DFT results

Q: What does HSE06 give for rhombohedral SbBN$_2$ (space group No. 155) (under 12 GPa)?
A: The theoretical band gap is 0.40 eV.

Q: What does PBE give for rhombohedral FeNiSi$_2$O$_6$ (space group No. 148) (under biaxial strain of +2% in the (0001) plane)?
A: The net moment is 0.60 μB/atom.

Q: What does PBEsol give for orthorhombic ordered PtGe$_{0.5}$Si$_{0.5}$ (space group No. 26) (-0.8% strain applied along the [100] axis)?
A: The longest distance from Pt to its first shell of neighbours is 2.952 Å and the mean transverse strain is 0.291 %.

Q: What does WC give for GeSi3C3Sn (space group Pm) (-2.4% biaxial strain in the (010) plane, other dimensions held)?
A: The density of states within about 0.2 eV of the Fermi level is 0.072 states/eV per atom.

Task: estimate the MACE-MPA-0+D3(BJ) (machine-learned potential) result for Zn$_2$SiO$_4$ phase II.
Answer: volume 11.6 Å³/atom
Experimentally, Zn2SiO4 (R-3) has a volume of 12.42 Å³/atom (diffraction).

Q: What does PET-OMat-S (machine-learned potential) give for monoclinic In$_2$Sc$_3$Al$_3$N$_8$ (space group No. 6)?
A: The bulk modulus is 144 GPa.

Task: estimate the HSE06 result for HfVS4 (space group P-3m1).
Answer: theoretical band gap 0.00 eV

Q: What does optB88-vdW give for orthorhombic ordered W$_{0.25}$Mo$_{0.75}$Se$_2$ (space group No. 25) (under biaxial strain of +0.75% in the (010) plane)?
A: The hole mass (harmonic mean over directions) is 0.924 m_e, the energy relative to the unstrained cell is 1.529 meV/atom and the mean in-plane stress, positive in tension is 1.506 GPa.

Q: What does RPBE+SOC give for a 2D sheet of AsNbS$_4$ (remark: doubtful)?
A: The work function is 5.68 eV.

Task: estimate the PET-OMAD-S (machine-learned potential) result for rhombohedral Ga$_5$P$_2$As$_2$Sb (space group No. 160) (under biaxial strain of +1.5% in the (0001) plane).
Answer: volume 23.2 Å³/atom

Task: estimate the r²SCAN result for a sheet of Sb2Te3.
Answer: electron affinity 4.22 eV

Q: What does PBE give for cubic SrF$_2$ (space group No. 225) (under biaxial strain of +0.5% in the (110) plane)?
A: The theoretical band gap is 6.74 eV.